{"formula": "open-framework Si (Si24)", "xc": "r²SCAN", "mean atomic volume [Å^3/atom]": 21.6, "experiment": "Si (Fd-3m): volume 20.02 Å³/atom (298 K, diffraction)"}
{"formula": "TiGeO4", "sg": "#47", "case": "-1% [100] uniaxial strain", "xc": "PW91", "calculated bandgap energy [eV]": 1.38}
{"formula": "YInSc5N7", "sg": "#8", "case": "biaxially strained by +2% in the (001) plane", "xc": "GGA-PBEsol", "maximum first-shell Y–neighbour separation r_max [Å]": 2.376, "strain perpendicular to the (001) plane [%]": -1.136}
{"formula": "CuCl2", "case": "sheet, uniaxial ΔL/L_0 = -3% along the in-plane direction orthogonal to a shortest lattice vector", "xc": "SevenNet-0 (machine-learned potential)", "elastic strain energy [meV atom⁻¹]": 0.888, "uniaxial stress as force per unit width (positive for tension) [N/m]": -0.243}
{"formula": "ε-TiH2", "sg": "#139", "xc": "r²SCAN", "remark": "doubtful", "mean Fermi speed [10⁵ m/s]": 2.656}
{"formula": "Tb2MnSbO7", "sg": "#74", "xc": "PBE+U", "mean atomic volume [Å^3/atom]": 12.6}
{"formula": "19H-SiC", "case": "+1.5% [0001] uniaxial strain", "xc": "GFN1-xTB (tight binding)", "average electron effective mass [mₑ]": 0.62, "experiment": "unstrained SiC (phase not stated): electron mass 0.6 m_e (mean value)"}
{"formula": "IrCuAl", "sg": "#216", "xc": "GGA-PBE", "lowest zone-center optical phonon frequency (negative if imaginary) [cm^-1]": 167.3}
{"formula": "bcc Cr", "xc": "r²SCAN", "DOS within ~0.2 eV of E_F [states/eV per atom]": 0.600, "mean Fermi speed [10⁵ m/s]": 5.662, "modulus of rigidity (Hill average) [GPa]": 140.8, "Hill-averaged Young's modulus [GPa]": 361.6, "elastic tensor component C11 [GPa]": 542.8, "elastic tensor component C12 [GPa]": 147.6, "experiment": "shear modulus 115 GPa (293 K, isotropic aggregate), Young's modulus 279 GPa (293 K), C11 350 GPa (single crystal, 293 K), C12 67.8 GPa (single crystal, 293 K)"}
{"formula": "Cd2Zn6S7Se", "sg": "Cm", "xc": "Stillinger-Weber (force field)", "remark": "without LO-TO splitting", "top zone-centre optical mode [cm^-1]": 455}
{"formula": "Ga4AlP5", "sg": "Cm", "case": "+2% biaxial strain in the (001) plane, other dimensions held", "xc": "GGA-PBEsol", "calculated smallest direct gap [eV]": 1.336}
{"formula": "AlBiSc2O6", "sg": "#155", "xc": "MACE-MPA-0 (machine-learned potential)", "B_0 [GPa]": 135}
{"formula": "NbMoRuCo", "sg": "Pmmm", "case": "+2.4% biaxial strain in the (001) plane", "xc": "r²SCAN", "DOS within ~0.2 eV of E_F [states/eV per atom]": 1.090, "mean Fermi speed [10⁵ m/s]": 4.342}
{"formula": "Ta5WN6", "sg": "Cm", "xc": "PET-OMAD-S (machine-learned potential)", "modulus of rigidity (Hill average) [GPa]": 175.1, "Hill-averaged Young's modulus [GPa]": 441.4}
{"formula": "SiGe", "sg": "#156", "xc": "GFN1-xTB (tight binding)", "elastic tensor component C33 [GPa]": 153.1, "elastic tensor component C44 [GPa]": 29.43, "ν_H": 0.289, "empirically predicted hardness H_V [GPa]": 5.707, "longitudinal sound velocity v_l (polycrystalline) [km/s]": 5.935, "aggregate shear-wave velocity V_S [km/s]": 3.231}
{"formula": "CaInAs", "sg": "#156", "xc": "r²SCAN", "hole eff. mass (directional harmonic avg.) [mₑ]": 0.192}
{"formula": "PbSnTe2", "sg": "#166", "xc": "GGA-PBE", "mass per unit volume [g/cm³]": 7.058, "average nearest-neighbor distance ⟨d_NN⟩ [Å]": 3.228, "lattice constant a [Å]": 4.587, "c-axis length [Å]": 22.51, "mean Te-site bond distance (CN = 6) [Å]": 3.246}
{"formula": "antifluorite Na2Te", "xc": "HSE", "calculated smallest direct gap [eV]": 2.800}
{"formula": "Pt4AgPdSn2", "sg": "#160", "xc": "PET-OMat-S (machine-learned potential)", "remark": "without LO-TO splitting", "top zone-centre optical mode [cm^-1]": 156}
{"formula": "tetragonal BaTiO3", "case": "biaxially strained by +1.6% in the (100) plane", "xc": "PET-OMAD-S (machine-learned potential)", "elastic strain energy [meV atom⁻¹]": 4.073, "average in-plane stress (σ_xx + σ_yy)/2 (tensile > 0) [GPa]": 3.090}
{"formula": "MnFeP2", "sg": "#8", "xc": "PET-OMat-S (machine-learned potential)", "mean atomic volume [Å^3/atom]": 11.6}
{"formula": "MgCdZn2O4", "sg": "#156", "xc": "GGA-PBE", "elastic Debye temperature θ_D [K]": 356.1}
{"formula": "TaMoCSi", "sg": "#160", "xc": "WC", "DOS within ~0.2 eV of E_F [states/eV per atom]": 0.807, "mean Fermi speed [10⁵ m/s]": 3.755}
{"formula": "La2RuScO6", "sg": "P4/mmm", "xc": "GGA-PBEsol", "mass per unit volume [g/cm³]": 6.909, "average nearest-neighbor distance ⟨d_NN⟩ [Å]": 2.138, "lattice constant a [Å]": 3.962, "c-axis length [Å]": 7.958, "mean Ru-site bond distance (CN = 6) [Å]": 1.975}